DFT results

Q: What does B1WC give for tetragonal SrCaCu₄O₄ [I4̄m2] (+6.75% [100]/[001] shear strain) (remark: doubtful: the cells may differ in a second way, such as a distortion that only some of them made, so their differences needn't come from the stated change)?
A: The calculated Eg^dir is 2.842 eV.

Task: estimate the DFT (r2SCAN) result for Zr3TiC2Sn2 [P3m1].
Answer: electronic density of states near the Fermi level (within about 0.2 eV) 0.414 states/eV per atom

Q: What does PET-OMat-S (machine-learned potential) give for 1T-silicon ditelluride (remark: doubtful: it includes the strain energy of another functional's geometry)?
A: The enthalpy of formation is 0.1 eV/atom.

Task: estimate the MACE-MPA-0 (machine-learned potential) result for orthorhombic Ba₂SnAs₂ [Immm].
Answer: isotropic shear modulus μ (Hill approximation) 19.63 GPa, aggregate Young's modulus Y (VRH) 50.28 GPa, Poisson's ratio (Voigt–Reuss–Hill average) 0.281, speed of sound (longitudinal, polycrystalline) 3.352 km/s, transverse wave speed cT in a polycrystalline solid 1.850 km/s and θD^el 194.4 K

Q: What does optB88-vdW give for Al4Ni3Ag [P-4m2] (+1.6% uniaxial strain along [001], other dimensions held)?
A: The electronic density of states near the Fermi level (within about 0.2 eV) is 0.333 states/eV per atom.

Task: estimate the DFT-PBEsol result for hexagonal NaInAsH [P6₃mc].
Answer: θD^el 255.6 K

Q: What does DFT-PBEsol give for tetragonal NaAg₂GeSi [I4mm]?
A: The enthalpy of formation is 0.0 eV/atom.

Q: What does PET-OMat-S (machine-learned potential) give for tetragonal Pb₂SnSiP₄ [I4̄] (remark: without LO-TO splitting)?
A: The highest-frequency Γ mode without LO–TO splitting is 454 cm^-1.

Q: What does DFT (r2SCAN) give for tetragonal Sc₅RhPd₄ [P4/mmm] (biaxial ε∥ = -2%, (100) plane)?
A: The calculated E_gap is 0.0 eV.

Q: What does hybrid DFT (HSE06) give for orthorhombic Mn₂Li₃Au₃ [Pmmm] (remark: not the ground state; without LO-TO splitting)?
A: The highest-frequency Γ mode without LO–TO splitting is 394 cm^-1.

Q: What does DFT-PBEsol give for tetragonal SrPbMo₂O₈ [I4̄] (-0.8% [001] uniaxial strain)?
A: The atomic volume is 15 Å³ per atom.

Q: What does PBEsol+U give for rhombohedral TaV₂MoO₆ [R3] (+1.6% equibiaxial strain in (0001), other strain components zero)?
A: The electronic density of states near the Fermi level (within about 0.2 eV) is 0.222 states/eV per atom, the DOS spin polarization near EF is -86.81 % and the maximum atom-resolved spin moment is 1.823 μB.

Task: estimate the SevenNet-l3i5 (machine-learned potential) result for orthorhombic CoCu₃ [Pmmn] (remark: not the ground state).
Answer: atomic volume 11 Å³ per atom

Q: What does hybrid DFT (HSE06) give for tetragonal zinc selenide [P4₂/mnm]?
A: The conduction-band effective mass is 0.14 m₀.
As measured, ZnSe (phase not stated) has an electron mass of 0.16 m_e (4.2 K, photoluminescence).

Q: What does HSE06+D3 give for monoclinic MgSn₂O₃ [C2/m] (biaxial ε∥ = -2%, (001) plane)?
A: The calculated Eg^dir is 2.603 eV, the reciprocal of the direction-averaged inverse hole effective mass is 0.932 m₀, the strain energy is 7.422 meV/atom and the ⟨σ∥⟩ (tension positive) is -3.500 GPa.

Task: estimate the MACE-MPA-0 (machine-learned potential) result for rhombohedral Mg₂LuBiO₆ [R3].
Answer: lowest zone-centre optic mode frequency (negative when imaginary) 130.9 cm^-1

Task: estimate the PET-OMat-S (machine-learned potential) result for tetragonal Pt₅Sn₂ [P4/mmm] (-1% [110] uniaxial strain).
Answer: strain energy 0.999 meV/atom and uniaxial stress (+ tensile, − compressive) -1.842 GPa

Q: What does DFT (r2SCAN) give for tetragonal Ta₅W₄ [I4/mmm]?
A: The enthalpy of formation is -0.1 eV/atom.

Task: estimate the PET-OMat-S (machine-learned potential) result for monoclinic MnNi₂ [C2/m].
Answer: enthalpy of formation 0.0 eV/atom

Q: What does DFT (r2SCAN) give for Sr2AlGaSn2H2 [P3m1]?
A: The reciprocal of the direction-averaged inverse hole effective mass is 0.134 m₀.

Task: estimate the hybrid DFT (HSE06) result for MgCd3Hg2Te6 [C2].
Answer: a-axis lattice constant 6.537 Å, cell parameter along the b axis 19.68 Å, lattice parameter c 6.546 Å, crystal density 6.027 g/cc, mean nearest-neighbour distance 2.824 Å and ∠(a, c) of the conventional cell 90.00 degrees

Q: What does MS0 give for rhombohedral ScPdCu₃Ni [R3m] (biaxial ε∥ = +0.5%, (0001) plane)?
A: The electronic density of states near the Fermi level (within about 0.2 eV) is 0.413 states/eV per atom.

Q: What does r²SCAN+D3(BJ) give for monoclinic SnBr₂I₂ [C2/c] (under 2 GPa pressure) (remark: doubtful)?
A: The reciprocal of the direction-averaged inverse hole effective mass is 0.727 m₀.

Q: What does DFT-PBEsol give for monoclinic MgGaSiN₃ [Cc] (biaxial ε∥ = +2%, (001) plane)?
A: The reciprocal of the direction-averaged inverse hole effective mass is 1.303 m₀, the strain energy is 10.07 meV/atom and the ⟨σ∥⟩ (tension positive) is 7.308 GPa.

Task: estimate the DFT (r2SCAN) result for orthorhombic Sc₃Pt₂Ga [Immm].
Answer: enthalpy of formation -1.1 eV/atom

Q: What does DFT-PBEsol give for LiAgIn2Se4 [I-4]?
A: The atomic volume is 27 Å³ per atom.

Q: What does DFT-PBEsol give for CsIrS2 [P63/mmc]?
A: The θD^el is 289.0 K.

Task: estimate the GLLB-SC result for monoclinic silica [Cc] (+4.5% [010]/[001] shear strain) (remark: doubtful).
Answer: reciprocal of the direction-averaged inverse hole effective mass 2.326 m₀

Task: estimate the hybrid DFT (HSE06) result for InTe [Fm-3m].
Answer: atomic volume 30 Å³ per atom
Measurements on InTe (Fm-3m) find a volume of 29.22 Å³/atom (diffraction).

Q: What does DFT-PBEsol give for orthorhombic MnRhNiAl [Pmmm]?
A: The crystal density is 8.011 g/cc, the mean nearest-neighbour distance is 2.529 Å, the a-axis lattice constant is 3.157 Å, the cell parameter along the b axis is 3.951 Å, the lattice parameter c is 4.047 Å and the average distance from the Al site to its 12 nearest neighbors is 2.641 Å.

Q: What does DFT-PBEsol give for tetragonal thallium monosulfide [I4/mcm] (remark: without LO-TO splitting)?
A: The highest-frequency Γ mode without LO–TO splitting is 295 cm^-1.

Task: estimate the PET-MAD-S 1.6 (machine-learned potential) result for rhombohedral InGa₄N₂As₃ [R3m] (+1.2% [112̄0] uniaxial strain).
Answer: atomic volume 19 Å³ per atom